First-principles data

c-zirconium oxide, at 6 GPa by r²SCAN+rVV10 -> atomic volume 10.7 Å³/atom; vs experiment: ZrO2 (Fm-3m) at ambient pressure: volume = 10.99 Å³/atom (diffraction)